Calculated properties

Co2 P1 in Pnma, #62 by r²SCAN => mean atomic volume 11 Å³ per atom [experiment: volume 10.92 Å³/atom (diffraction)]